[r²SCANh] Pb2ZnTeO6 in R-3: mean atomic volume = 12.8 Å³ per atom
[r²SCAN+rVV10] cobalt chromium oxide Co2CrO6 in P-31m: bulk modulus B0 = 82 GPa
[PBE force theorem, Monte Carlo] half-Heusler MnPdSb, transition: Curie: TC (magnetic force theorem) = 591 K [experiment: Curie temperature 500 K]
[PBE] D023 titanium trialuminide in I4/mmm: shear elastic modulus = 84 GPa, E-modulus = 199 GPa [experiment: TiAl3 (D0_22, I4/mmm): Young's modulus 215.7 GPa; TiAl3 (tI8, I4/mmm): shear modulus 93 GPa (polycrystal, average of single-crystal constants)]
[r2SCAN] cesium calcium lutetium fluoride CsCaLuF6 in F-43m: density ρ = 4.46 g/cm³, energy relative to competing phases = 56 meV per atom, cohesive energy (E_coh) = 5.37 eV/atom
[r²SCAN+U] Na2NiIO6 in P21/c: density ρ = 4.92 g/cm³, energy relative to competing phases = 110 meV per atom, density of states at the Fermi energy = 0.64 per eV per atom
[an optimally tuned hybrid (PBE-based, with a spin-orbit correction)] lithium yttrium telluride LiYTe2 in R-3m: excess of the minimum direct energy gap over Eg as predicted by the optimally tuned hybrid = 1.28 eV
[r²SCAN+D4] NH4PCl4 in P-1: calculated direct gap Eg^dir = 3.84 eV
[r²SCAN+rVV10] ordered Mg0.75Cd0.25S in P-43m: net spin moment = 0.00 μB/atom
[PBE] AgInP2Se6 in P-31c: density ρ = 4.45 g/cm³, energy relative to competing phases = -21 meV per atom, cohesive energy (E_coh) = 2.99 eV/atom
[r²SCAN+rVV10] europium gallium chloride EuGaCl3 in Cmcm: heat of formation = -1.95 eV/atom
[r2SCAN] CrVO3(OH) in Pm: mean atomic volume = 8.8 Å³ per atom
[r²SCAN linear response, Monte Carlo] spinel Ni2CoO4 in Fd-3m: Curie temperature from linear response = 1125 K
[PBE] magnesium pyrosulfate in P21: calculated direct gap Eg^dir = 5.50 eV
[r2SCAN] iron scandium oxide FeSc3O6 in Cm: net spin moment = 0.00 μB/atom
[r²SCAN+rVV10] lead sulfide in Pnma: density ρ = 7.61 g/cm³, energy relative to competing phases = 13 meV per atom, cohesive energy (E_coh) = 3.75 eV/atom [experiment: PbS (Fm-3m): cohesive energy 574.2 kJ/mol (standard enthalpy of atomisation at 298 K); PbS (cubic, Fm-3m): density 7.6 g/cm³ (298 K)]
[PBE] gadolinium tantalum boride GdTaB3 in P21/m: density ρ = 9.86 g/cm³, cohesive energy (E_coh) = 6.73 eV/atom, density of states at the Fermi energy = 0.37 per eV per atom
[r²SCAN+rVV10] cesium silver vanadium sulfide Cs2Ag2VS4 in Ibam: density ρ = 4.69 g/cm³, energy relative to competing phases = 54 meV per atom, cohesive energy (E_coh) = 3.77 eV/atom, density of states at the Fermi energy = 0.10 per eV per atom
[PBE] CrRhO3 in R3c: density ρ = 6.52 g/cm³, energy relative to competing phases = 67 meV per atom, cohesive energy (E_coh) = 5.16 eV/atom
[PBE] EuAu2 intermetallic in P6/mmm: heat of formation = -0.77 eV/atom
[PBE] cesium copper selenide CsCuSe in Cmcm: density ρ = 3.54 g/cm³, energy relative to competing phases = -32 meV per atom, cohesive energy (E_coh) = 2.99 eV/atom
[PBE] potassium copper manganese sulfide KCuMnS2 in Imma: density ρ = 3.63 g/cm³, energy relative to competing phases = 23 meV per atom, cohesive energy (E_coh) = 3.64 eV/atom
[r2SCAN] strontium copper palladium oxide SrCu2PdO4 in P42/mmc: largest local moment = 0.46 μB, magnetization = 0.00 T, magnitude of the spin polarisation P at the Fermi energy = 0.0 %, energetic preference for ferromagnetism over the lowest-lying alternative ordering = -28 meV per magnetic atom
[PBE] Zr3TaB6 in Amm2: density ρ = 7.76 g/cm³, energy relative to competing phases = 26 meV per atom, cohesive energy (E_coh) = 7.32 eV/atom, density of states at the Fermi energy = 0.16 per eV per atom